BaGeSi (R3m) by PBE -> density 4.569 g/cm³, mean distance to the nearest neighbour 2.850 Å, lattice constant a 4.102 Å, lattice constant c 17.81 Å, mean distance from the Ba site to its 8 nearest neighbours 3.434 Å
WTa3Se6Te2 (P3m1) by rev-vdW-DF2 -> density 8.776 g/cm³, mean distance to the nearest neighbour 2.625 Å, lattice constant a 3.465 Å, lattice constant c 26.49 Å, mean distance from the Ta site to its 6 nearest neighbours 2.663 Å
CaZnAsBr (R3m) by PBEsol -> density 3.265 g/cm³, mean distance to the nearest neighbour 2.563 Å, lattice constant a 4.766 Å, lattice constant c 20.19 Å, mean distance from the Ca site to its 3 nearest neighbours 2.791 Å
wurtzite CdS by PBEsol -> density 4.873 g/cm³, mean distance to the nearest neighbour 2.518 Å, lattice constant a 4.119 Å, lattice constant c 6.703 Å, mean distance from the S site to its 4 nearest neighbours 2.519 Å [expt.: density 4.82 g/cm³ (300 K), a = 4.135, c = 6.712 Å (298 K, powder X-ray diffraction)]